r²SCAN predicts that Ti2Ag (space group I4/mmm) has a room-temperature resistivity of 21.6 μΩ-cm.
r²SCAN gives Sn2SiC (space group P3m1) a ΔEf of 0.50 eV/atom.
GFN1-xTB (tight binding) gives Ga4P2AsSb (space group P3m1) (-1% strain applied along the [1-100] axis) a min. optical phonon freq. at Γ (imag. as negative) of 30.59 1/cm.
SG4 gives Y2SiC2N6 (space group C2/m) (remark: doubtful) a conduction-band effective mass of 1.15 m0.
HSE predicts that Sc3Sb2S (space group Immm) (remark: without LO-TO splitting) has a highest optical phonon frequency at Γ of 275 1/cm.
GGA-PBEsol predicts that LaRhP (space group I41md) has an average volume per atom of 19.9 Å³ per atom.
r²SCAN predicts that TaNb5As2P4 (space group Imm2) (-3% biaxial strain in (001), no Poisson relaxation) (remark: without LO-TO splitting) has a highest optical phonon frequency at Γ of 416 1/cm.
optB88-vdW gives TaVCSi (space group P-3m1) a density of states N(E) averaged over approximately EF ± 0.2 eV of 0.442 states/eV per atom.
DD-RSH-CAM gives Ba2NH (space group R3m) a calculated band gap of 2.60 eV.
vdW-DF-C09 gives MgCdInBi (space group Pmmm) (-2.4% uniaxial strain along [001]) a density of states N(E) averaged over approximately EF ± 0.2 eV of 0.411 states/eV per atom and a mean magnitude of the group velocity on the Fermi surface of 9.349 10⁵ m/s.
r²SCAN predicts that In2GaAl3Sb6 (space group C222) (remark: without LO-TO splitting) has a highest optical phonon frequency at Γ of 316 1/cm.
PET-OMAD-S (machine-learned potential) gives AuRhCu2 (space group P4/mmm) (remark: doubtful: it relaxed to a cell whose proportions differ from the given one's by over 8%) a bulk modulus B0 of 181 GPa.
optB86b-vdW predicts that ZrNbZn6 (space group P4/mmm) has a ΔEf of -0.22 eV/atom.
GGA-PBEsol predicts that WPt5 (space group P4/mmm) has an average volume per atom of 15.1 Å³ per atom.
HSE gives La2MnCoSi6 (space group Amm2) (-0.75% biaxial strain in the (001) plane) a density of states N(E) averaged over approximately EF ± 0.2 eV of 0.260 states/eV per atom, an energy relative to the unstrained structure of 1.390 meV per atom and an avg. in-plane stress (+ = tension) of -1.746 GPa.
GGA-PBEsol gives Al2BP2As (space group I-4m2) (-2.4% biaxial strain in the (001) plane, other dimensions held) a calculated lowest direct band-gap energy E_dir of 0.597 eV.
WC predicts that SrMgRh2N2 (space group P4/mmm) has a density of states N(E) averaged over approximately EF ± 0.2 eV of 0.489 states/eV per atom.
GGA-PBEsol predicts that Ba3Ca3Se5S (space group Cm) has a ΔEf of -2.04 eV/atom.
DFT-LDA gives Ca2In4SO7 (space group R3m) (remark: doubtful: it includes the strain energy of another functional's geometry) a ΔEf of -2.05 eV/atom.
HSE predicts that Lu2C (space group P-3m1) (remark: doubtful: it includes the strain energy of another functional's geometry) has a ΔEf of -0.41 eV/atom.
PET-OMat-S (machine-learned potential) predicts that AuGaSe2 (space group P42/m) (-1% isotropic strain within the (110) plane) has a min. optical phonon freq. at Γ (imag. as negative) of 40.21 1/cm.
When LaAlO3 (Pm-3m) is measured, the volume is 11.08 Å³/atom (diffraction). SevenNet-l3i5 (machine-learned potential) predicts that cubic LAO has an average volume per atom of 11.1 Å³ per atom.
PET-OMat-S (machine-learned potential) gives Sr2Pt2Sn (space group Immm) a ΔEf of -0.85 eV/atom.
PET-OMat-S (machine-learned potential) predicts that PdNi2Sn (space group P4/mmm) has a C44 of 85.53 GPa, a polycrystalline Poisson's ratio ν (Hill average) of 0.323, a longitudinal wave speed cL in a polycrystal of 4.915 km/s, a shear sound speed (polycrystalline) of 2.511 km/s and a Debye temperature derived from elastic moduli of 346.2 K.
HSE gives CrB-type niobium monoboride (space group Cmcm) (remark: doubtful: it includes the strain energy of another functional's geometry) a ΔEf of -0.93 eV/atom.
HSE predicts that CaGaTaO5 (space group C2/c) has a calculated band gap of 5.31 eV.
WC predicts that CuTi2As3 (space group P-4m2) has a density of states N(E) averaged over approximately EF ± 0.2 eV of 0.553 states/eV per atom.
HSE predicts that Ir3PtCu4 (space group P4/mmm) (remark: doubtful: it includes the strain energy of another functional's geometry) has a ΔEf of 0.25 eV/atom.
r²SCAN predicts that ZrTi2CuGa2 (space group I4/mmm) has a min. optical phonon freq. at Γ (imag. as negative) of 86.73 1/cm.
r²SCAN gives CsAgHfF6 (space group P312) (+4.5% shear strain between [1-100] and [11-20]) an energy relative to the unstrained structure of 0.408 meV per atom and a shear stress component of 0.143 GPa.
r²SCAN+SOC predicts that YPt4CuGa2 (space group P4/mmm) has a density of states N(E) averaged over approximately EF ± 0.2 eV of 0.372 states/eV per atom.
MACE-MPA-0 (machine-learned potential) gives Ti6Rh2Mn3Co (space group I4mm) a shear sound speed (polycrystalline) of 3.183 km/s and a Debye temperature derived from elastic moduli of 443.6 K.